DFT results

HSE run on CrVO4-type VPO4 (space group #63) finished: sizes of the largest moments within atomic spheres (V) = 1.52 μB [experiment: ordered moment = 0.8 μB (for V, 2 K, neutron powder diffraction)]
HSE run on orthorhombic TiCsS2 (space group #40) finished: sizes of the largest moments within atomic spheres (Ti) = 0.74 μB
HSE run on CuVO3F (space group P-1) finished: sizes of the largest moments within atomic spheres (Cu) = 0.77 μB
HSE run on orthorhombic PdNiO3 (space group #44) finished: sizes of the largest moments within atomic spheres (Ni) = 1.66 μB
HSE run on triclinic Re3CoLa5O16 (space group #2) finished: sizes of the largest moments within atomic spheres (Co) = 2.61 μB, sizes of the largest moments within atomic spheres (Re) = 0.86 μB
HSE run on monoclinic Nb2Y5O12 (space group #12) finished: sizes of the largest moments within atomic spheres (Nb) = 0.20 μB
HSE run on UZrPN2 (space group P3m1) finished: sizes of the largest moments within atomic spheres (U) = 0.82 μB
HSE run on orthorhombic PaNiBaS3 (space group #63) finished: sizes of the largest moments within atomic spheres (Pa) = 0.69 μB
HSE run on tetragonal CrMn2F6 (space group #136) finished: sizes of the largest moments within atomic spheres (Mn) = 4.23 μB, sizes of the largest moments within atomic spheres (Cr) = 3.17 μB
HSE run on orthorhombic CoFeO5P (space group #62) finished: sizes of the largest moments within atomic spheres (Fe) = 3.94 μB, sizes of the largest moments within atomic spheres (Co) = 2.62 μB
HSE run on monoclinic PaMnRbO5 (space group #9) finished: sizes of the largest moments within atomic spheres (Mn) = 2.40 μB
HSE run on Sr2RuNbO6 (space group I4/m) finished: sizes of the largest moments within atomic spheres (Ru) = 0.63 μB
HSE run on monoclinic Mn2Bi3O7 (space group #8) finished: sizes of the largest moments within atomic spheres (Mn) = 4.04 μB
HSE run on monoclinic PuU2Ba3O9 (space group #8) finished: sizes of the largest moments within atomic spheres (Pu) = 4.29 μB, sizes of the largest moments within atomic spheres (U) = 1.61 μB
HSE run on monoclinic PtNaI4 (space group #12) finished: sizes of the largest moments within atomic spheres (Pt) = 0.43 μB, sizes of the largest moments within atomic spheres (I) = 0.16 μB
HSE run on Co2PdRhSe6 (space group R3) finished: sizes of the largest moments within atomic spheres (Co) = 1.07 μB, sizes of the largest moments within atomic spheres (Se) = 0.12 μB
HSE run on monoclinic Co2PbCl6 (space group #12) finished: sizes of the largest moments within atomic spheres (Co) = 2.60 μB
HSE run on Ba2LaTi3O9 (space group Cmmm) finished: sizes of the largest moments within atomic spheres (Ti) = 0.26 μB
HSE run on monoclinic TlCeC2O6 (space group #15) finished: sizes of the largest moments within atomic spheres (Ce) = 0.95 μB
HSE run on triclinic Li2Fe2O9P2F (space group #1) finished: sizes of the largest moments within atomic spheres (Fe) = 3.93 μB
HSE run on rhombohedral Ir2Na3O6 (space group #148) finished: sizes of the largest moments within atomic spheres (Ir) = 0.66 μB, sizes of the largest moments within atomic spheres (O) = 0.19 μB
HSE run on Tl2MnCl4 (space group P21/m) finished: sizes of the largest moments within atomic spheres (Mn) = 4.29 μB
HSE run on monoclinic SrCuSe2O6 (space group #15) finished: sizes of the largest moments within atomic spheres (Cu) = 0.73 μB
HSE run on rhombohedral MnPbLi2F6 (space group #146) finished: sizes of the largest moments within atomic spheres (Mn) = 4.28 μB
HSE run on orthorhombic FeRb2GeF6 (space group #71) finished: sizes of the largest moments within atomic spheres (Fe) = 3.48 μB
HSE run on FrHgF4 (space group C2/c) finished: sizes of the largest moments within atomic spheres (Hg) = 0.35 μB, sizes of the largest moments within atomic spheres (F) = 0.17 μB
HSE run on RbNaFeBr4 (space group P21) finished: sizes of the largest moments within atomic spheres (Fe) = 3.53 μB
HSE run on cubic PtMgSr2O6 (space group #225) finished: sizes of the largest moments within atomic spheres (Pt) = 0.65 μB, sizes of the largest moments within atomic spheres (O) = 0.15 μB
HSE run on triclinic WMgLa2O6 (space group #2) finished: sizes of the largest moments within atomic spheres (W) = 0.85 μB
HSE run on monoclinic TiNaBr4 (space group #10) finished: sizes of the largest moments within atomic spheres (Ti) = 0.88 μB
HSE run on trigonal W2CrK3O9 (space group #164) finished: sizes of the largest moments within atomic spheres (Cr) = 2.42 μB
HSE run on orthorhombic MoPbCsF6 (space group #74) finished: sizes of the largest moments within atomic spheres (Mo) = 1.72 μB